formula & symmetry & case & functional & remark & result & lab value \\
\hline
YLuRu6C4 & P6/mmm, hexagonal & (0001) in-plane biaxial strain of +0.75% & r²SCAN & - & εzz (z normal to the (0001) plane) -0.446 % & - \\
SnSiO4 & Pc, monoclinic & (001) in-plane biaxial strain of +4.5% & PET-OMAD-S (machine-learned potential) & - & V/N 18.3 Å³/atom & - \\
γ-copper monobromide & F-43m, cubic & - & PBE0 & - & calculated smallest valence-to-conduction band gap at the same k-point 2.415 eV & band gap = 3.07 eV (1.6 K) \\
wurtzite mercury(II) sulfide & - & uniaxial strain ∥ [11-20]: -3.6%, transverse dimensions constant & Stillinger-Weber (force field) & - & strain energy per atom 10.82 meV per atom; uniaxial stress (tension positive) -3.903 GPa & - \\
Ag2Pb & Fm-3m, cubic & - & GGA-PBE & - & formation enthalpy 0.29 eV atom⁻¹ & - \\
Mn2Ta2O7 & Fd-3m, cubic & magnetic ordering: ferromagnetic & HSE & - & highest spin moment of any atom 4.641 μ_B & - \\
SnGe3Te4 & Pm, monoclinic & - & SevenNet-l3i5 (machine-learned potential) & doubtful: it includes the strain energy of another functional's geometry & formation enthalpy -0.10 eV atom⁻¹ & - \\
Ti3GeO8 & Cmmm, orthorhombic & - & optB88-vdW & - & calculated smallest valence-to-conduction band gap at the same k-point 1.467 eV & - \\
rutile-type manganous fluoride & - & (001) in-plane biaxial strain of +3.6% & MACE-MPA-0 (machine-learned potential) & not the ground state & lowest q = 0 optical phonon frequency ν_opt (minus sign if imaginary) 85.95 1/cm & - \\
SrB6 & Pm-3m & -1.6% uniaxial strain along [110] & GGA-PBEsol & - & D_calc 3.505 g/cc; average distance from each atom to its closest neighbor 1.878 Å; shortest B–X distance (X in the first shell) 1.684 Å; longest B–neighbour distance in the first coordination sphere 1.757 Å; mean transverse normal strain 0.431 % & unstrained SrB6 (Pm-3m): density = 3.39 g/cm³ (288 K) \\
InGa4N5 & R3m, rhombohedral & (0001) in-plane biaxial strain of +1.5% & GGA-PBEsol & - & conduction-band effective mass 0.09 m₀ & - \\
Cu4O2SeS & P2, monoclinic & -2.25% biaxial strain parallel to (001), zero out-of-plane strain & GGA-PBEsol & doubtful & mean in-plane stress (negative in compression) -4.813 GPa & - \\
Pb2Si3C3Sn2 & R3m & - & MACE-MPA-0 (machine-learned potential) & - & formation enthalpy 0.32 eV atom⁻¹ & - \\
ferroelectric lithium metatantalate & R3c, rhombohedral & (0001) in-plane biaxial strain of +2.4% & GGA-PBE & - & calculated smallest valence-to-conduction band gap at the same k-point 3.765 eV & unstrained LiTaO3 (R3c): smallest direct gap = 4.9 eV (298 K) \\
hcp metallic silver & P63/mmc, hexagonal & uniaxial strain ∥ [0001]: +1%, transverse dimensions constant & SCC-DFTB (tight binding) & - & lowest q = 0 optical phonon frequency ν_opt (minus sign if imaginary) 39.36 1/cm & - \\
Ga6AsN5 & P31m, trigonal & - & LDA & - & conduction-band effective mass 0.10 m₀ & - \\